DFT results

crystal & symmetry & case & functional & remark & formation energy per atom [eV per atom] & experiment \\
\hline
cubic zirconium nitride fluoride (ZrNF) & F-43m & - & vdW-DF-C09 & - & -2.70 & - \\
orthorhombic Sn2GeSi7 & Imm2 & - & TPSS & doubtful: it includes the strain energy of another functional's geometry & 0.11 & - \\
ZrTi3Si4 & Pmm2 & - & PW91 & doubtful: it includes the strain energy of another functional's geometry & -0.50 & - \\
trigonal Ge2SbInO5 & P3m1 & - & SevenNet-0 (machine-learned potential) & doubtful: it includes the strain energy of another functional's geometry & -0.99 & - \\
LaCuAsCl & R3m & - & PET-MAD-S 1.6 (machine-learned potential) & - & -1.00 & - \\
trigonal InGa5Al2Te8 & P3m1 & - & PBE+D3(BJ) & - & -0.29 & - \\
MoReS4 & P-6m2 & - & r2SCAN & doubtful: it includes the strain energy of another functional's geometry & -0.67 & - \\
Ag2H2OS & Pm & - & PBE & doubtful: it includes the strain energy of another functional's geometry & -0.22 & - \\
cubic BaSrHfZrO6 & F-43m & - & WC & doubtful: it includes the strain energy of another functional's geometry & -3.38 & - \\
monoclinic SnTeClI & Cm & - & PBE+D3 & doubtful: it includes the strain energy of another functional's geometry & -0.44 & - \\
rhombohedral Mo2Zr2TiN5 & R-3m & - & MACE-MPA-0 (machine-learned potential) & - & -1.10 & - \\
NbWMo2Ge8 & Pmmm & - & MS2 & doubtful: it includes the strain energy of another functional's geometry & -0.26 & - \\
monoclinic In2Ag3Ge2 & C2/m & - & PBEsol & doubtful: it includes the strain energy of another functional's geometry & 0.12 & - \\
monoclinic TiMoSi4 & P2/c & - & MACE-MPA-0 (machine-learned potential) & - & -0.50 & - \\
tetragonal Al3P2As & I-4m2 & - & WC & - & -0.55 & - \\
cubic perovskite PbSnO3 & Pm-3m & - & PBE & - & -1.28 & - \\
GeSb2Se2Te2 & - & nanosheet & PET-MAD-S 1.6 (machine-learned potential) & doubtful: it includes the strain energy of another functional's geometry & -0.12 & - \\
hexagonal MoSSe & P-6m2 & - & SevenNet-l3i5 (machine-learned potential) & doubtful: it includes the strain energy of another functional's geometry & -0.75 & - \\
rhombohedral HfCrCSi & R3m & - & PBEsol & - & -0.37 & - \\
GaAl3O6 & R32 & R32 order with 50% unlike pairs & MACE-MPA-0+D3(BJ) (machine-learned potential) & - & -2.96 & - \\
tetragonal Cr2MnFe & P4/mmm & - & LAK & doubtful: it includes the strain energy of another functional's geometry & 0.75 & - \\
monoclinic CuGaI3Br & Cm & - & LDA & - & -0.68 & - \\
tetragonal BaCdAsF & P4/nmm & - & PBE & doubtful: it includes the strain energy of another functional's geometry & -1.98 & - \\
cubic cesium hexabromoselenate (Cs2SeBr6) & Fm-3m & - & SCAN & doubtful: it includes the strain energy of another functional's geometry & -1.24 & - \\
rhombohedral copper gallium oxide (CuGaO2) & R3m & - & r2SCAN & doubtful: it includes the strain energy of another functional's geometry & -1.18 & - \\
trigonal Sn3CGe2 & P3m1 & - & LDA & doubtful: it includes the strain energy of another functional's geometry & 0.53 & - \\
BaAl2SnO6 & P4/mmm & - & BLYP & doubtful: it includes the strain energy of another functional's geometry & -2.43 & - \\
tetragonal SrCuPbO4 & I4mm & - & SevenNet-l3i5 (machine-learned potential) & - & -1.27 & - \\
zinc-blende indium antimonide & F-43m & - & PBE & doubtful: it includes the strain energy of another functional's geometry & -0.13 & formation enthalpy -30.5 kJ/mol \\
trigonal Hg2Zn2S3Se & P3m1 & - & PET-OMat-S (machine-learned potential) & - & -0.42 & - \\
monoclinic Co2Pd2GeSi3 & Pm & - & PBEsol & - & -0.57 & - \\
orthorhombic TlNbO4 & Cmmm & - & PBEsol & - & -1.88 & - \\